Computed values

Within HSE06, corrected for spin-orbit coupling, Ba2CoWO6 (Fm-3m) is found to have a formation enthalpy of -2.51 eV per atom.
Experimentally, MnF2 (P42/mnm) has a shear modulus of 29.99 GPa (rutile, 293 K, Hill average of single-crystal constants, pulse ultrasonic), a Poisson's ratio of 0.341 (rutile, 300 K, Hill average of single-crystal constants, pulse ultrasonic), a C11 of 101.9 GPa (295 K, average of earlier room-temperature measurements), a C12 of 78 GPa (rutile, single crystal, resonance frequency) and a C13 of 70.9 GPa (rutile, single crystal, ultrasonic light diffraction). rutile MnF2 (P42/mnm) was studied in SCAN, where its rigidity modulus μ of the isotropic aggregate equals 30.7 GPa, its polycrystalline Young's modulus E equals 83.8 GPa, its isotropic Poisson ratio ν equals 0.364, its elastic stiffness c11 equals 118 GPa, its elastic stiffness c12 equals 95.2 GPa and its elastic stiffness c13 equals 83.0 GPa.